DFT results

| compound | symmetry | case | functional | remark | result | experiment |
|---|---|---|---|---|---|---|
| cubic K2O(111) deposited on monoclinic Te2O5(100) | - | - | r²SCAN+rVV10 with HSE06 band edges | - | valence offset (film less substrate) 1.03 eV; conduction offset (film less substrate) 0.911 eV | - |
| 1L-WS2/ZrN(100) interface | - | - | r²SCAN+rVV10 | - | unrelaxed work of separation 1.03 J/m²; spacing 2.90 Å; work function of the contact 2.19 eV; change of vacuum level on adding the sheet 1.90 eV | - |
| α-BiAsO4 | - | - | DFT-r2SCAN | - | volume 13.5 Å³ per atom | volume 13.35 Å³/atom (diffraction) |
| cubic PbSe(100) deposited on rhombohedral KLaS2(0001), lattice match 3 | - | - | r²SCAN+rVV10 | - | work of separation 0.222 J/m²; shortest distance across 3.14 Å; interface dipole 0.932 eV | - |
| a-Sr0.7Si0.3O1.3 deposited on GaN | - | - | dielectric-dependent PBE0 | a learned potential made the glass | theoretical insulator gap 5.76 eV | - |
| AlP/AlAs0.5P0.5 heterojunction on a (001) AlAs0.5P0.5 substrate | - | - | HSE06 with spin–orbit coupling | - | electron barrier from the first layer into the second 0.222 eV; hole barrier from the first layer into the second -0.215 eV; theoretical first layer's gap 2.05 eV; theoretical second layer's gap 2.06 eV | - |
| VCrSi4 | P2, No. 3 | - | DFT-r2SCAN | the crystal is unstable | energy given off on taking up solid Al 0.05 eV per Al atom | - |
| hexagonal Sm(0001) deposited on orthorhombic Ba2PdF6(100) | - | - | r²SCAN+rVV10 | - | shortest distance across 2.17 Å; interface dipole -0.904 eV | - |
| Fe5SiB2 | I4/mcm, No. 140 | (103) facet | DFT-r2SCAN | - | surface energy 2.48 J/m² | - |
| hcp Os(10-10) deposited on tetragonal Ti5Se4(110) | - | - | r²SCAN+rVV10 | - | work of separation 2.56 J/m²; shortest distance across 2.39 Å; contact potential 1.55 eV | - |
| Hf-terminated SrHfO3(101)–RuAl(110) interface | - | - | r²SCAN+rVV10 with HSE06 band edges | - | electron barrier 2.67 eV | - |
| P63/mmc Er(0001) on P63/mmc Lu(0001) | - | - | r²SCAN+rVV10 | - | work of separation 2.81 J/m²; shortest distance across 3.42 Å; contact potential -0.111 eV | - |
| cubic Fe(100) on a tetragonal InGaSb2(001) [zincblende (100)] substrate | - | - | r²SCAN+rVV10 with HSE06 band edges | this method failed a lab check: a barrier's change between two metals on one substrate | electron barrier 0.181 eV; hole barrier -0.0683 eV | - |
| P63/mmc Nd(0001) on Fm-3m Th(111), fit 2 | - | - | r²SCAN+rVV10 | - | work of separation 2.35 J/m²; shortest distance across 3.58 Å; contact potential -0.286 eV | - |
| orthorhombic TiGe2(111) deposited on cubic YMg(100) | - | - | r²SCAN+rVV10 | - | work of separation 3.12 J/m²; shortest distance across 2.70 Å; contact potential 1.41 eV | - |
| Sr-terminated SrHfO3(010)–Mo(110) interface | - | - | r²SCAN+rVV10 with HSE06 band edges | - | electron barrier 1.72 eV | - |